First-principles data

Fr2AgBiCl6 (Fm-3m)
functional: GAM
average electronic part of the relative permittivity: 3.723
directionally averaged long-wavelength refractive index: 1.929
signed birefringence (nε − nω): 0.000

ScGaN2 (R-3m), +2.4% uniaxial strain along [11-20], other dimensions held
functional: HSE06
calculated Eg^dir: 3.868 eV

tetragonal NaMg2AlTe4 (I-42m)
functional: PET-MAD-S 1.6 (machine-learned potential)
remark: without LO-TO splitting
highest-frequency Γ mode without LO–TO splitting: 307 cm⁻¹

trigonal Ti6O (P-31m), -2% uniaxial strain along [11-20]
functional: r²SCAN
cell length a: 5.115 Å
lattice parameter c: 4.741 Å
crystal density: 4.758 g cm⁻³
mean nearest-neighbor separation: 2.082 Å
shortest Ti–neighbor distance in the first coordination shell: 2.066 Å
maximum first-shell Ti–neighbour separation r_max: 2.094 Å
experiment: unstrained Ti6O (P-31m): a = 5.13, c = 4.74 Å (diffraction)

monoclinic V2CrW3Pt6 (C2/m)
functional: r²SCAN
remark: not the ground state; doubtful
heat of formation: -0.34 eV atom⁻¹

Cu3Au-type Mn3Ge, +1% biaxial strain in the (001) plane
functional: PBEsol+SOC
calculated electronic band gap: 0.00 eV
experiment: unstrained Mn3Ge (phase not stated): band gap 0 eV (a metal, no gap)

orthorhombic SiS2, +3% uniaxial strain along [100], other dimensions held
functional: rVV10
remark: without LO-TO splitting
highest-frequency Γ mode without LO–TO splitting: 589 cm⁻¹
experiment: unstrained SiS2 (bulk chain structure of edge-sharing tetrahedra, Ibam): highest zone-centre phonon 630 cm⁻¹ (Raman)

hexagonal Ag5Si (P-62m)
functional: PBEsol
volume: 16.2 Å3/atom